DFT results

compound & symmetry & case & theory & mean atomic volume [A^3/atom] & measured \\
\hline
Na2PtH2 & I4/mmm & no spin & HSE06 & 14.4 & - \\
Mn2Fe2B & Pbcm & - & r²SCAN & 11.1 & - \\
V3PtB4 & Pmmm & - & PBE & 9.5 & - \\
BaHgO2 & P63/mmc & - & r²SCAN & 23.1 & BaHgO2 (P6322): volume = 20.59 Å³/atom (diffraction) \\
NiSnF6 & R-3 & - & r²SCAN & 12.9 & volume = 13.18 Å³/atom (diffraction) \\
Mo3S4 & P63/m & - & r²SCAN & 18.4 & Mo3S4 (R-3): volume = 18.99 Å³/atom (diffraction) \\
CsNbCl6 & F-43m & - & r²SCAN & 34.7 & - \\
BaCo2F6 & Pmmn & - & r²SCAN & 14.6 & - \\
LiCaSb & F-43m & - & r²SCAN & 24.7 & - \\
MoSi2-type TaNi2 & - & - & r²SCAN & 12.9 & volume = 13.11 Å³/atom (diffraction) \\
Cs2RbPbF6 & Fm-3m & - & r²SCAN & 23.1 & - \\
RbBaSrCd6 & Imm2 & - & r²SCAN & 31.4 & - \\
K2ThI6 & P-31m & - & vdW-DF-cx & 48.6 & - \\
CsPbBr3 & R-3m & - & HSEsol & 41.1 & CsPbBr3 (Pnma): volume = 39.83 Å³/atom (diffraction) \\
Fe5B2 & C2/c & - & r²SCAN & 9.8 & - \\
I-Cu2WS4 & - & - & r²SCAN+rVV10 & 21.0 & - \\
Mg2Nb2C & P-3m1 & - & r²SCAN & 17.2 & - \\
SrPtZn2 & Cmcm & - & r²SCAN & 21.6 & - \\
ZrTaP & P4/nmm & - & PBE & 17.4 & - \\
beta-NaLiSO4 & - & - & r²SCAN & 11.7 & volume = 11.83 Å³/atom (296 K, diffraction) \\
gamma2′-AuCd & - & - & r²SCAN & 18.8 & volume = 18.27 Å³/atom (diffraction) \\
perovskite CuSeO3 & - & - & r²SCAN & 11.8 & CuSeO3 (P-1): volume = 13.20 Å³/atom (diffraction) \\
Sn2OS & Pmc21 & - & optB86b-vdW & 22.8 & - \\
Ba3Sr6Pd & I4/m & - & r²SCAN & 53.6 & - \\